{"formula": "HfTiTa2Ge2", "sg": "I4mm", "case": "Sc substituting for Ta, 1 in 10", "xc": "r²SCAN", "lattice constant a [Å]": 3.829, "lattice constant c [Å]": 14.53, "mean distance from the doped site to its 12 nearest neighbours [Å]": 2.912, "change in volume per atom [%]": 0.472}
{"formula": "Ta₂Ni₃", "sg": "P4/nmm", "xc": "r²SCAN", "lattice constant a [Å]": 3.143, "lattice constant c [Å]": 13.61}
{"formula": "O1-nickel dioxide", "case": "Cd_Ni, doped with 16.7% cadmium", "xc": "r2SCAN+D3(BJ)", "lattice constant a [Å]": 2.857, "lattice constant c [Å]": 4.350, "mean distance from the doped site to its 6 nearest neighbours [Å]": 2.103, "change in volume per atom [%]": 5.037}
{"formula": "GaSi3C3N", "sg": "Pm", "xc": "HSE", "lattice constant a [Å]": 5.063, "lattice constant b [Å]": 3.089, "lattice constant c [Å]": 5.360, "density [g/cm³]": 4.041, "mean distance to the nearest neighbour [Å]": 1.858, "β of the conventional cell [°]": 90.25}
{"formula": "TiRhSi", "case": "(100) film, about 12 Å thick", "xc": "GGA-PBEsol", "lattice constant a [Å]": 3.796, "lattice constant b [Å]": 7.191, "mean distance to the nearest neighbour [Å]": 2.433, "height between the outermost atoms [Å]": 11.29}
{"formula": "PtZn₇", "sg": "Fm-3m", "case": "Pd_Pt, doped with 25% palladium", "xc": "r²SCAN", "lattice constant a [Å]": 7.645, "change in volume per atom [%]": -0.077}
{"formula": "VH4O2Cl2", "sg": "C2/m", "xc": "r²SCAN", "remark": "not the ground state", "lattice constant a [Å]": 7.240, "lattice constant b [Å]": 8.786, "lattice constant c [Å]": 3.628}
{"formula": "LiLaPtSn", "sg": "F-43m", "case": "Pd_Pt, 1 out of 8", "xc": "r²SCAN", "lattice constant a [Å]": 6.948, "mean distance from the doped site to its 8 nearest neighbours [Å]": 3.008, "change in volume per atom [%]": 0.074}
{"formula": "Ni₃Si₄", "sg": "C2/m", "xc": "r²SCAN", "lattice constant a [Å]": 6.246, "lattice constant b [Å]": 3.623, "lattice constant c [Å]": 8.168, "density [g/cm³]": 5.362, "mean distance to the nearest neighbour [Å]": 2.313, "mean distance from Si to its 6 nearest neighbours [Å]": 2.378}
{"formula": "Ti₃Se₄", "sg": "P6₃/m", "case": "I_Se (4-fold site), 1 out of 16", "xc": "r²SCAN", "lattice constant a [Å]": 9.893, "lattice constant c [Å]": 3.603, "mean distance from the doped site to its 4 nearest neighbours [Å]": 2.839, "change in volume per atom [%]": 1.366}
{"formula": "Ba₂TlNbO₆", "sg": "R-3", "xc": "r²SCAN", "lattice constant a [Å]": 5.970, "lattice constant c [Å]": 14.54}
{"formula": "Pt₄NiCu₁₁", "sg": "Fmmm", "xc": "r²SCAN", "lattice constant a [Å]": 7.365, "lattice constant b [Å]": 7.366, "lattice constant c [Å]": 14.67}
{"formula": "D0a NbNi₃", "xc": "r²SCAN", "lattice constant a [Å]": 4.215, "lattice constant b [Å]": 5.065, "lattice constant c [Å]": 4.511, "density [g/cm³]": 9.276, "mean distance to the nearest neighbour [Å]": 2.503, "shortest distance between two atoms [Å]": 2.492, "lab value": "a = 4.25, b = 5.11, c = 4.54 Å (diffraction, on the paper's own axes)"}
{"formula": "BaSn₂O₃", "sg": "C2/c", "xc": "r²SCAN", "lattice constant a [Å]": 5.692, "lattice constant b [Å]": 10.83, "lattice constant c [Å]": 8.148}
{"formula": "Ru7Co3", "sg": "P-6m2", "case": "Mn substituting for Co (site 1 of 2), 11.1% Mn", "xc": "GGA-PBEsol", "remark": "doubtful", "lattice constant a [Å]": 2.652, "lattice constant c [Å]": 20.58, "mean distance from the doped site to its 12 nearest neighbours [Å]": 2.595, "change in volume per atom [%]": 0.046}
{"formula": "hexagonal niobium diboride", "case": "Ni_Nb, 1 out of 8", "xc": "r²SCAN", "lattice constant a [Å]": 3.084, "lattice constant c [Å]": 3.331, "mean distance from the doped site to its 12 nearest neighbours [Å]": 2.446, "change in volume per atom [%]": -0.405}
{"formula": "Hf₄RhCu", "sg": "P4/mmm", "case": "Au_Cu, 1 out of 4", "xc": "r²SCAN", "lattice constant a [Å]": 3.218, "lattice constant c [Å]": 10.93, "mean distance from the doped site to its 8 nearest neighbours [Å]": 2.903, "change in volume per atom [%]": 1.275}
{"formula": "Cd3HgS3Te", "sg": "Pmm2", "case": "P substituting for S (site 2 of 3), 1 in 12", "xc": "r²SCAN", "lattice constant a [Å]": 4.303, "lattice constant b [Å]": 4.194, "lattice constant c [Å]": 12.27, "mean distance from the doped site to its 4 nearest neighbours [Å]": 2.469, "change in volume per atom [%]": -0.206}
{"formula": "L12 FePt3", "sg": "Pm-3m", "case": "Ge substituting for Pt, 1 in 24", "xc": "GGA-PBEsol", "remark": "not the ground state", "lattice constant a [Å]": 3.857, "mean distance from the doped site to its 12 nearest neighbours [Å]": 2.720, "change in volume per atom [%]": -0.079}
{"formula": "FeAsO₄ (ferric arsenate)", "sg": "C2", "case": "Co_Fe, 1 out of 4", "xc": "GGA-PBEsol", "lattice constant a [Å]": 7.366, "lattice constant b [Å]": 7.889, "lattice constant c [Å]": 5.208, "mean distance from the doped site to its 4 nearest neighbours [Å]": 1.835, "change in volume per atom [%]": -2.330}
{"formula": "W₃Si₄", "sg": "I4/mmm", "case": "Zn_Si (10-fold site), doped with 12.5% zinc", "xc": "r²SCAN", "lattice constant a [Å]": 3.190, "lattice constant c [Å]": 19.08, "mean distance from the doped site to its 10 nearest neighbours [Å]": 2.641, "change in volume per atom [%]": 0.935}
{"formula": "Zr2Al2Si2C5", "sg": "R-3m", "case": "Ga substituting for Al, 12.5% Ga", "xc": "r²SCAN", "lattice constant a [Å]": 3.281, "lattice constant c [Å]": 40.76, "mean distance from the doped site to its 3 nearest neighbours [Å]": 1.939, "change in volume per atom [%]": 0.395}
{"formula": "ordered Sc₀.₄Al₀.₆N", "sg": "Imm2", "xc": "r²SCAN", "lattice constant a [Å]": 3.221, "lattice constant b [Å]": 16.73, "lattice constant c [Å]": 4.414}
{"formula": "Fe₇PtNi₆", "sg": "P4/mmm", "case": "Mn_Fe (site 1 of 4), doped with 14.3% manganese", "xc": "GGA-PBEsol", "lattice constant a [Å]": 2.525, "lattice constant c [Å]": 24.59, "mean distance from the doped site to its 12 nearest neighbours [Å]": 2.537, "change in volume per atom [%]": -0.299}
{"formula": "Sr₂Pt₄AlSi₃", "sg": "C222", "xc": "GGA-PBEsol", "lattice constant a [Å]": 6.003, "lattice constant b [Å]": 6.020, "lattice constant c [Å]": 10.09}
{"formula": "tetragonal tungsten(VI) oxide", "sg": "P4/nmm", "case": "Bi_W, doped with 25% bismuth", "xc": "r²SCAN", "lattice constant a [Å]": 5.464, "mean distance from the doped site to its 6 nearest neighbours [Å]": 2.042}
{"formula": "MnP-type platinum silicide", "case": "Rh_Pt, doped with 25% rhodium", "xc": "r²SCAN", "lattice constant a [Å]": 5.510, "lattice constant b [Å]": 3.557, "lattice constant c [Å]": 5.998, "mean distance from the doped site to its 10 nearest neighbours [Å]": 2.632, "change in volume per atom [%]": -2.553}
{"formula": "Ag₂In₂SeTe₃", "sg": "C2", "xc": "r²SCAN", "lattice constant a [Å]": 14.06, "lattice constant b [Å]": 6.451, "lattice constant c [Å]": 6.409}
{"formula": "LaBi₂O₄I", "sg": "P4/mmm", "case": "Mg_Bi, 1 out of 8", "xc": "r²SCAN", "lattice constant a [Å]": 3.982, "lattice constant c [Å]": 10.11, "mean distance from the doped site to its 4 nearest neighbours [Å]": 2.075, "change in volume per atom [%]": 1.952}
{"formula": "InAlPAs", "sg": "P-4m2", "xc": "r²SCAN", "lattice constant a [Å]": 4.087, "lattice constant c [Å]": 11.58}
{"formula": "LaVN₂", "sg": "P3₁21", "xc": "GGA-PBEsol", "lattice constant a [Å]": 5.532, "lattice constant c [Å]": 6.575, "density [g/cm³]": 6.229, "mean distance to the nearest neighbour [Å]": 2.024, "shortest distance between two atoms [Å]": 1.833}
{"formula": "BaSc₂Ni₉", "sg": "R-3m", "case": "Lu_Sc, doped with 12.5% lutetium", "xc": "GGA-PBEsol", "lattice constant a [Å]": 4.909, "lattice constant c [Å]": 23.58, "mean distance from the doped site to its 16 nearest neighbours [Å]": 2.919, "change in volume per atom [%]": 0.491}